DFT results

MoTi3N2 (010) surface (Imm2, orthorhombic), 4.1 Å thick film; DFT (r2SCAN); mean distance to the nearest neighbour: 2.012 Å; distance between the film's outermost nuclei: 2.525 Å; shortest distance between two atoms: 1.972 Å
SnGeTi2O8 (Pmmm, orthorhombic); DFT (PBEsol); density: 5.418 g/cm³; mean distance to the nearest neighbour: 1.946 Å; lattice constant a: 2.983 Å; lattice constant b: 6.526 Å; lattice constant c: 6.536 Å; mean distance from Ge to its 6 nearest neighbours: 1.932 Å
GaInP2 (Pm, monoclinic), Sn-on-P substitution (Sn_P) (site 4 of 6), 1-in-12 replacement; DFT (PBEsol); lattice constant a: 7.031 Å; lattice constant b: 3.979 Å; lattice constant c: 9.992 Å; mean distance from the doped site to its 4 nearest neighbours: 2.622 Å; change in volume per atom: 2.738 %
hexagonal diamond tin (10-10) surface, H-passivated thin film, t = 4.0 Å; DFT (PBEsol); electron affinity: 3.66 eV
SnPS3 (R-3, rhombohedral), sheet, 1-layer-thick film; PBE0@PBE; calculated smallest direct gap: 3.306 eV
SnO (Pmn21); hybrid DFT (HSE06); calculated band gap: 2.15 eV [observed: SnO (P4/nmm): band gap 0.7 eV (indirect, approximate)]
Nb5Te4 (I4/m), (001) surface, 5.5 Å film; DFT (LDA); work function: 4.09 eV
Pt3Pd (Pm-3m, cubic), Cd-on-Pd substitution (Cd_Pd), with 25% cadmium; r2SCAN+rVV10 (remark: doubtful); density of states within about 0.4 eV of the Fermi level: 1.246 states/eV per atom
CSi2 (110) surface (Imma, orthorhombic), 3.8 Å thick film; DFT (PBEsol); surface energy: 1.43 J/m²
Al2Ga2PdGe (11-20) surface (R3m, rhombohedral), 8.6 Å thick film; DFT (LDA); work function: 4.67 eV
H2FeO2 (P-3m1), sheet, 2 layers; r2SCAN+rVV10; ionization potential: 1.24 eV
Si2CGe (100) surface (P-4m2, tetragonal), 8.7 Å thick film; DFT (PBEsol); density of states within about 0.2 eV of the Fermi level: 0.202 states/eV per atom
MoWS2Se2 (P-6m2, hexagonal); HSE06@PBE; calculated widest gap near the Fermi level: 1.323 eV; calculated gap between filled and empty levels: 1.323 eV [observed: MoWS2Se2 (alloy, P63/mmc): optical gap 1.74 eV (nanostructure, UV-Vis absorbance)]
Pt6Si3Ge (C2/m, monoclinic); MACE-MPA-0 (machine-learned potential); bulk modulus: 195 GPa
In3AlO6 (R3, rhombohedral); DFT (LDA); density: 6.889 g/cm³; mean distance to the nearest neighbour: 1.979 Å; lattice constant a: 5.294 Å; lattice constant c: 13.93 Å; mean distance from In to its 6 nearest neighbours: 2.175 Å; mean distance from Al to its 6 nearest neighbours: 1.933 Å
MnMgGe (100) surface (P4/nmm, tetragonal), 3.9 Å thick film; RPBE; net magnetic moment: 1.15 μB per atom